Simulation summary

formula	space group	system	theory	cell volume per atom [Å³/atom]	measured
NiCoAl5	R3m	-	PET-OMat-S (machine-learned potential)	14	-
L11 NiCu	-	-	GGA-PBE	11	-
MgZn3O4	P3m1	-1% biaxial strain in the (0001) plane	PET-MAD-S 1.6 (machine-learned potential)	12	-
PbHfO2S	Pmm2	at p = 12 GPa	GGA-PBEsol	16	-
Sr2TiRuO6	I4/m	ε_biax = -3.6% in the (100) plane	GGA-PBE	12	-
AuZn	P63/mmc	-	GGA-PBEsol	18	AuZn (Pm-3m): volume 16.23 Å³/atom (diffraction)
fcc Co	-	-	GGA-PBE	11	volume 11.17 Å³/atom (diffraction)
BaPbH6	R-3m	at 12 GPa	GGA-PBEsol	10	-
cubic perovskite PbSnO3	-	-	MACE-MPA-0 (machine-learned potential)	14	PbSnO3 (Fd-3m): volume 15.39 Å³/atom (diffraction)
MgCoO2	Pmmm	-1% biaxial strain in the (100) plane	PET-OMat-S (machine-learned potential)	10	-
Fe2SeTe	P-6m2	uniaxial strain ε = -3% along [1-100]	SevenNet-l3i5 (machine-learned potential)	17	-
CdZn2S3	R3	ε_biax = -1% in the (0001) plane	GGA-PBE	22	-
MgAl2O4 spinel	-	ε_biax = -1% in the (001) plane	PET-OMat-S (machine-learned potential)	10	unstrained MgAl2O4 (Fd-3m): volume 9.87 Å³/atom (diffraction)
HfZrTiN3	Imm2	-	PET-MAD-S 1.6 (machine-learned potential)	11	-
LiHS	Pmc21	uniaxial strain ε = -3% along [010]	MACE-MPA-0 (machine-learned potential)	16	unstrained LiHS (Pmc21): volume 15.81 Å³/atom (diffraction)
LaCu2	P6/mmm	-	rSCAN	21	volume 20.76 Å³/atom (diffraction)
19H-SiC	P3m1	ε_biax = +1.5% in the (11-20) plane	r2SCAN meta-GGA	11	unstrained SiC (P3m1): volume 10.34 Å³/atom (diffraction)
Cd3HgS2Se2	Pmm2	-0.75% biaxial strain in the (100) plane	Stillinger-Weber (force field)	26	-
Ga4Al4N7As	Pm	uniaxial strain ε = -1.6% along [100]	GGA-PBE	12	-
TaNbP2	P-6m2	-	PBE+rVV10L	16	-
BaSrTi2O6	Pmm2	uniaxial strain ε = +1.5% along [100]	GGA-PBEsol	12	-
GdMn6GaGe5	P6mm	-	PBE+U	15	-
Sr2BN2Br	R-3m	-2% biaxial strain in the (0001) plane	PET-OMat-S (machine-learned potential)	22	-
BiGeSbTe4	I-4m2	-	PET-OMAD-S (machine-learned potential)	32	-
Sc5AlN6	C2/m	uniaxial strain ε = -0.5% along [100]	MACE-MPA-0 (machine-learned potential)	11	-
BaFe2ZrO6	P4/mmm	-	GGA-PBEsol	10	-
Zn3HgS3Se	Pm	-	GGA-PBE	22	-
HfZr4Se10	R-3m	-	MACE-MPA-0 (machine-learned potential)	24	-
ZrHf3Si4	Pmm2	at p = 12 GPa	MACE-MPA-0 (machine-learned potential)	16	-
SnSi3O8	Fmm2	-	GGA-PBE	20	-
SnCSi2O8	Imm2	-	MACE-MPA-0 (machine-learned potential)	11	-
Ni3Sb	Pm-3m	-	SevenNet-0 (machine-learned potential)	13	Ni3Sb (Pmmn): volume 13.02 Å³/atom (diffraction)